Simulation summary

Cu2O (Pn-3m); rVV10; V/N 13.4 A^3/atom; vs measured: volume 12.96 Å³/atom (diffraction)
Co2FeMg (P4/mmm); MACE-MPA-0 (machine-learned potential); E$_{form}$ 0.04 eV per atom
gamma′-tetracobalt nitride; PBEsol; bulk modulus B 252 GPa
InGaSSe (P-6m2, No. 187), -0.75% biaxial strain in the (0001) plane; PBE+D3(BJ) (remark: without LO-TO splitting); top zone-centre optical mode 321 cm⁻¹